Computed values

When a (010)-oriented monoclinic ordered Hf<sub>0.5</sub>Ti<sub>0.5</sub>O<sub>2</sub> surface (#7) (14.2 Å thick film) is calculated with GGA-PBEsol, the conduction band minimum below the vacuum level is 4.86 eV.
When a slab cut parallel to the (100) plane of CaBGeP (thickness: approx. 8 Å, indexing: ordered cell, substitution: Zr for outermost Ge) is calculated with HSEsol, the calculated direct band gap is 0.480 eV.
We ran GGA-PBEsol on a substitutional Ge impurity in elemental gallium-I (1 out of 32) and found that its lattice parameter along the a axis is 4.607 Å, its cell length b is 7.592 Å, its c is 4.452 Å, its average bond length at the dopant site (7 nearest neighbors) is 2.701 Å and its relative change in volume per atom is 0.287 %.
We ran PBE+D3(BJ) on a free-standing 2D crystal of hexagonal NbSe<sub>2</sub> (niobium(IV) selenide) (#194) (4L) and found that its vacuum work function is 5.56 eV. As measured, NbSe2 (P63/mmc) has a work function of 5.9 eV.
When a (010)-oriented orthorhombic MoGeSi surface (#43) (8.8 Å thick film) is calculated with r²SCAN, the density of states within about 0.2 eV of the Fermi energy is 0.495 states/eV per atom.
We ran LDA on a (11-20)-oriented rhombohedral ordered AlP<sub>0.5</sub>As<sub>0.5</sub> surface (#160) (9.9 Å thick film) and found that its IP is 5.49 eV.
When a (10-10)-oriented wurtzite cadmium(II) selenide surface (3.7 Å thick film) is calculated with GGA-PBE, the IP is 5.53 eV. Measurements on CdSe (P63mc) find an ionisation energy of 6.6 eV (photoemission threshold).
We ran rSCAN on a substitutional P impurity in a sheet of C (carbon) (2.08% P substitution) (remark: doubtful) and found that its vacuum work function is 4.36 eV.
When rock-salt BaS (Fm-3m) is calculated with GGA-PBE, the average volume per atom is 34.1 A^3/atom. In the lab, it shows a volume of 32.58 Å³/atom (diffraction).
We ran r2SCAN+D3(BJ) on monoclinic Tl<sub>3</sub>Al<sub>3</sub>Se<sub>5</sub>Te (#8) and found that its CBM effective mass is 0.16 m₀.
We ran GGA-PBEsol on Pb replacing Al (next to 2 Ag and 10 Al) in monoclinic AgAl<sub>6</sub> (#12) (16.7% Pb substitution) and found that its lattice parameter along the a axis is 8.811 Å, its cell length b is 4.021 Å, its c is 7.592 Å, its average bond length at the dopant site (12 nearest neighbors) is 3.191 Å and its relative change in volume per atom is 16.84 %.
We ran LAK on a neutral B monovacancy (site 2 of 2) in orthorhombic TiNbB<sub>2</sub> (#38) (relative to the pure elements, supercell of 28 atoms) (remark: doubtful: it includes the strain energy of another functional's geometry) and found that its formation enthalpy is 3.29 eV.
We ran vdW-DF-cx on a sheet of Cu2WS4 (P-42m) (4 layers) and found that its IP is 5.77 eV.
When the (11-20) surface of BeZnO2 (P3m1) (4.5 Å film) is calculated with LDA, the calculated direct band gap is 2.621 eV.
We ran optB88-vdW on the (111) surface of δ-TiH2 (Fm-3m) (17.9 Å film) and found that its density of states within about 0.2 eV of the Fermi energy is 0.686 states/eV per atom.
When the neutral H interstitial in orthorhombic TiNiGe (#62) (24-atom supercell) is calculated with GGA-PBEsol, the maximum host-atom displacement is 0.088 Å.